Calculations on ZnPdPtHf in I-4m2 with BLYP yield a DOS within ~0.2 eV of E_F of 0.526 states/eV per atom and an average band velocity magnitude at E_F of 2.899 10⁵ m/s.
Calculations on FeRuSrB2 in I-4m2 with HISS yield a DOS within ~0.2 eV of E_F of 0.059 states/eV per atom, a spin polarization near E_F of 25.67 % and a largest atomic spin magnetic moment of 2.186 μ_B.
Calculations on ordered W0.5Mo2.5Al in P-4m2 with r2SCAN+D3(BJ)+SOC yield a DOS within ~0.2 eV of E_F of 0.429 states/eV per atom.
Calculations on Cu2Mo in I4/mmm with r2SCAN yield a DOS within ~0.2 eV of E_F of 0.592 states/eV per atom, an average band velocity magnitude at E_F of 5.529 10⁵ m/s, a Drude plasma energy ħω_p averaged over directions of 7.084 eV, an intraband plasma energy for polarisation parallel to the basal plane of 7.912 eV, a c-axis Drude plasma frequency of 5.036 eV and a ⟨ρλ⟩ (orientational average) of 6.717 10⁻¹⁶ Ω m².
Calculations on NbW3 in Cmcm with PBEsol yield a DOS within ~0.2 eV of E_F of 0.356 states/eV per atom, a shear modulus (VRH average) of 134.3 GPa, a Hill-averaged Young's modulus of 348.4 GPa, a ν_VRH of 0.297, a longitudinal sound velocity v_l (polycrystalline) of 5.286 km/s and a shear sound speed (polycrystalline) of 2.840 km/s.
Calculations on WNbSSe3 in P3m1 with optB88-vdW yield a DOS within ~0.2 eV of E_F of 0.480 states/eV per atom.
Calculations on cubic perovskite MoBaO3 (-3% uniaxial strain along [111]) with HSE12s+SOC yield a DOS within ~0.2 eV of E_F of 0.319 states/eV per atom, a strain energy per atom of 7.856 meV/atom and a uniaxial stress σ (positive in tension) of -6.910 GPa.
Calculations on SnVTa in Imma with HSE06 yield a DOS within ~0.2 eV of E_F of 0.352 states/eV per atom.
Calculations on In2HgSrGe in I4mm (-2.4% biaxial strain in the (110) plane) with HSE06 yield a DOS within ~0.2 eV of E_F of 0.224 states/eV per atom, a strain energy per atom of 5.794 meV/atom and a mean in-plane stress σ_∥ (positive = tensile) of -1.495 GPa.
With HSE06, we obtain for A15 V3Au in Pm-3n (+0.8% biaxial strain in the (110) plane) a DOS within ~0.2 eV of E_F of 0.763 states/eV per atom, a strain energy per atom of 2.133 meV/atom and a mean in-plane stress σ_∥ (positive = tensile) of 3.030 GPa.
With r2SCAN, we obtain for PbSi2Ge3 in Imm2 a DOS within ~0.2 eV of E_F of 0.032 states/eV per atom.
With r2SCAN, we obtain for SnMn3 in Fm-3m (remark: not the ground state) a DOS within ~0.2 eV of E_F of 0.794 states/eV per atom, an average band velocity magnitude at E_F of 3.790 10⁵ m/s, a spin polarization near E_F of -56.12 % and a largest atomic spin magnetic moment of 3.975 μ_B. Measurements on SnMn3 (P63/mmc) find an ordered moment of 2.54 μB (single crystal, for Mn, single-crystal neutron diffraction at 300 K).
With LDA, we obtain for Ti3AuN in Pm-3m (+1% biaxial strain in the (001) plane) a DOS within ~0.2 eV of E_F of 1.123 states/eV per atom and a largest atomic spin magnetic moment of 0.000 μ_B.
With optPBE-vdW, we obtain for Sc2Ga in I4/mmm a DOS within ~0.2 eV of E_F of 1.062 states/eV per atom and an average band velocity magnitude at E_F of 2.341 10⁵ m/s.
Calculations on W3TaCN3 in Pmm2 with r2SCAN+SOC yield a DOS within ~0.2 eV of E_F of 0.352 states/eV per atom.
Calculations on RuTi3 in Cmcm with r2SCAN+SOC yield a DOS within ~0.2 eV of E_F of 0.877 states/eV per atom and an energy difference ΔE with respect to the Immm phase of 44.26 meV/atom.
With r2SCAN, we obtain for NbRhAg2 in P4/mmm a DOS within ~0.2 eV of E_F of 0.901 states/eV per atom and an average band velocity magnitude at E_F of 3.934 10⁵ m/s.
With PBEsol, we obtain for CuCo3Nb2 in R-3m a DOS within ~0.2 eV of E_F of 1.350 states/eV per atom, a shear modulus (VRH average) of 110.3 GPa, a Hill-averaged Young's modulus of 287.2 GPa, a single-crystal elastic constant C11 of 412.3 GPa, a single-crystal elastic constant C12 of 157.6 GPa and a single-crystal elastic constant C13 of 157.4 GPa.
Calculations on CuIrZr in Cmcm with HSE06 yield a DOS within ~0.2 eV of E_F of 0.466 states/eV per atom.
With SCAN+rVV10, we obtain for In2ZrSi in I4/mmm a DOS within ~0.2 eV of E_F of 0.491 states/eV per atom and an average band velocity magnitude at E_F of 5.627 10⁵ m/s.
With HSE06, we obtain for Ti3Te in Pm-3m a DOS within ~0.2 eV of E_F of 0.861 states/eV per atom and an average band velocity magnitude at E_F of 2.901 10⁵ m/s.
With LDA, we obtain for VNbB8 in C2/m (at 12 GPa) a DOS within ~0.2 eV of E_F of 0.303 states/eV per atom.
With r2SCAN+rVV10, we obtain for V3W2C5 in P-6m2 a DOS within ~0.2 eV of E_F of 0.674 states/eV per atom.
With HSE06, we obtain for NbZrAs2 in P63mc a DOS within ~0.2 eV of E_F of 0.409 states/eV per atom.
Calculations on Ag2Ni3Y in P6/mmm with HSE06 yield a DOS within ~0.2 eV of E_F of 0.431 states/eV per atom.
Calculations on Al3Rh2Nb in P4/mmm with r2SCAN+rVV10 yield a DOS within ~0.2 eV of E_F of 0.361 states/eV per atom.
With PBEsol, we obtain for AlZnNb4C2 in P-6m2 a DOS within ~0.2 eV of E_F of 0.449 states/eV per atom, a shear modulus (VRH average) of 105.3 GPa, a Hill-averaged Young's modulus of 263.4 GPa, a single-crystal elastic constant C11 of 331.2 GPa, a single-crystal elastic constant C12 of 97.48 GPa and a single-crystal elastic constant C13 of 116.6 GPa.
With r2SCAN, we obtain for VS in Pnma (+0.75% shear strain between [001] and [100]) a DOS within ~0.2 eV of E_F of 0.869 states/eV per atom, a strain energy per atom of 0.294 meV/atom and a stress in shear of 0.919 GPa.
Calculations on CoReB2 in Amm2 with optB88-vdW+SOC yield a DOS within ~0.2 eV of E_F of 0.547 states/eV per atom.
Calculations on CaRhZn in Imma with LDA yield a DOS within ~0.2 eV of E_F of 0.471 states/eV per atom.
Calculations on Cu2Ca2NAs in P-6m2 with r2SCAN+D3(BJ) yield a DOS within ~0.2 eV of E_F of 0.080 states/eV per atom.
With PBEsol, we obtain for ZnRuSr in P-6m2 a DOS within ~0.2 eV of E_F of 0.804 states/eV per atom, an average band velocity magnitude at E_F of 3.367 10⁵ m/s, a c-axis Drude plasma frequency of 4.034 eV, a ⟨ρλ⟩ (orientational average) of 12.39 10⁻¹⁶ Ω m², a ρ_0λ within the basal plane of 12.03 10⁻¹⁶ Ω m² and a c-axis resistivity–mean free path product of 13.20 10⁻¹⁶ Ω m².